First-principles data

SevenNet-0+D3(BJ) (machine-learned potential) predicts that La2O2Se (P-3m1) has an E_form of -3.2 eV/atom.

DFT-PBEsol gives Ta2WMo2 (C2/m) an E_form of -0.1 eV/atom.

PET-OMat-S (machine-learned potential) gives CPV2 MAX phase an E_form of -0.7 eV/atom.

DFT-r2SCAN predicts that Ca3MgTe8 (R-3) has an E_form of -1.1 eV/atom.

revPBE gives ordered Al0.75In0.25Sb (P-43m) (remark: doubtful: it includes the strain energy of another functional's geometry) an E_form of -0.2 eV/atom.

MACE-MPA-0 (machine-learned potential) predicts that a nanosheet of orthorhombic GeSe (1-layer) (remark: doubtful: it includes the strain energy of another functional's geometry) has an E_form of -0.2 eV/atom.

PET-OMat-S (machine-learned potential) gives C16 NiZr2 (I4/mcm) an E_form of -0.3 eV/atom. Measurements on it find a formation enthalpy of -112 kJ/mol (powder, calorimetry).

DFT-PBE predicts that B2CNi2Y (I4/mmm) has an E_form of -0.5 eV/atom.

PET-OMat-S+D3(BJ) (machine-learned potential) predicts that Bi2Cs5SbSr2 (I4mm) has an E_form of -0.5 eV/atom.

PET-OMat-S (machine-learned potential) predicts that rock-salt BrLi has an E_form of -1.7 eV/atom. In experiments on it, the formation enthalpy is -83.9 kcal/mol (NaCl type, 298 K).

DFT-r2SCAN gives CuSn4 (Ccce) (remark: doubtful: it includes the strain energy of another functional's geometry) an E_form of 0.1 eV/atom.

PBE+D3(BJ) gives 4H-NbSe2 an E_form of -0.9 eV/atom.

PET-OMAD-S (machine-learned potential) predicts that HfNZr (Pmn21) has an E_form of -1.4 eV/atom.

DFT-r2SCAN gives IrSi (P213) an E_form of -0.6 eV/atom. When IrSi (Pnma) is measured, the formation enthalpy is -134 kJ/mol (298 K).

DFT-r2SCAN predicts that monoclinic InGaO3 (C2/m) has an E_form of -2.0 eV/atom.

DFT-PBEsol predicts that Ti4CoIrNi2Si4 (Pm) (remark: doubtful: it includes the strain energy of another functional's geometry) has an E_form of -0.9 eV/atom.

DFT-r2SCAN predicts that AgCu4Al5 (Cm) (remark: doubtful: it includes the strain energy of another functional's geometry) has an E_form of -0.2 eV/atom.

DFT-PBEsol gives CoCuAl (F-43m) an E_form of 0.2 eV/atom.

PET-OMAD-S+D3(BJ) (machine-learned potential) gives a nanosheet of Hf2S6Zr (C2/m) (1-layer) an E_form of -1.6 eV/atom.

PET-OMat-S+D3(BJ) (machine-learned potential) predicts that a sheet of In4Ga2TeSe5 (Cm) (1 layer) has an E_form of -0.4 eV/atom.

PBE+D4 gives ordered Mg0.2Zn0.8O (R3m) (remark: doubtful: it includes the strain energy of another functional's geometry) an E_form of -1.7 eV/atom.

DFT-PBEsol predicts that Cl6CsRbSn (F-43m) has an E_form of -1.6 eV/atom.

MACE-MPA-0+D3(BJ) (machine-learned potential) gives a sheet of 1T-HfS2 (P-3m1) (1 layer) an E_form of -1.6 eV/atom.

revPBE+D3(BJ) predicts that Cs2PbSnIBr5 (Pmmm) has an E_form of -1.7 eV/atom.

r2SCAN+rVV10 predicts that Y2ScGaN4 (R3m) has an E_form of -1.6 eV/atom.

DFT-PBEsol predicts that CGe2PbSi2 (Cm) has an E_form of 0.5 eV/atom.

DFT-PBE gives AsCa2Cd2I2Sb (Fmm2) an E_form of -0.7 eV/atom.

DFT-PBEsol predicts that N2SiZn (R3m) has an E_form of -0.6 eV/atom.

DFT-PBE gives LaPt2Zn3 (P6/mmm) (remark: doubtful: it includes the strain energy of another functional's geometry) an E_form of -0.7 eV/atom.

DFT (LDA) gives CaF2 (Pnma) (remark: doubtful: it includes the strain energy of another functional's geometry) an E_form of -4.4 eV/atom. Experimentally, CaF2 (fluorite, Fm-3m) has a formation enthalpy of -1219.6 kJ/mol (298.15 K).

DFT-PBE gives Lu3TaO7 (C2221) (remark: doubtful: it includes the strain energy of another functional's geometry) an E_form of -3.3 eV/atom.

PBE+D3(BJ) predicts that ordered MoSe1.5Te0.5 (Pmm2) has an E_form of -0.6 eV/atom.